DFT results

Task: estimate the PW91 result for HfN3NbZr (110) (I4mm) (8.9 Å film).
Answer: work function 2.33 eV

Task: estimate the DFT-PBE result for a 2D form of AsClFe2 (remark: doubtful).
Answer: work function 5.23 eV

Task: estimate the DFT-PBEsol result for the (100) surface of VCoB2 (I-4m2) (5.9 Å film).
Answer: work function 4.63 eV

Experiment gives MnO2 (β, P42/mnm) a work function of 5.38 eV (pyrolytic, high vacuum after heat treatment).
Q: What does DFT-PBE give for the (100) surface of beta-MnO2 (P42/mnm) (11.1 Å film) (remark: not the ground state)?
A: The work function is 6.87 eV.

Q: What does DFT-PBE give for Ca2InN (001) (Cmcm) (5.0 Å film)?
A: The work function is 2.97 eV.

Experimentally, the (001) surface of CTi (Fm-3m) has a work function of 3.8 eV ((001) face, experiment quoted from Oshima et al.).
Q: What does DFT (LDA) give for cubic CTi (001) (10.7 Å film)?
A: The work function is 4.94 eV.

Task: estimate the PW91 result for CoGeNiSi (010) (Pmn2_1) (10.6 Å film).
Answer: work function 4.74 eV

Q: What does DFT-PBE give for the (100) surface of Mg2SnSiN4 (I-4) (11.8 Å film)?
A: The work function is 5.33 eV.

Measurements on MoO2 (monoclinic distorted rutile, P21/c) find a work function of 5.15 eV (VLEED).
Q: What does DFT-PBEsol give for rutile MoO2 (001) (P4_2/mnm) (4.7 Å film)?
A: The work function is 3.17 eV.

Task: estimate the DFT-PBEsol result for F4FeNi (010) (Cmmm) (13.4 Å film).
Answer: work function 5.36 eV

When the (111) surface of Cu (Fm-3m) is measured, the work function is 4.86 eV (single crystal, (111) face, photoelectric).
Q: What does DFT (r2SCAN) give for Cu (111) (10.3 Å film)?
A: The work function is 4.89 eV.

Q: What does DFT-PBE give for a 2D form of Hf2S4Se3Ta2Te (remark: doubtful)?
A: The work function is 4.94 eV.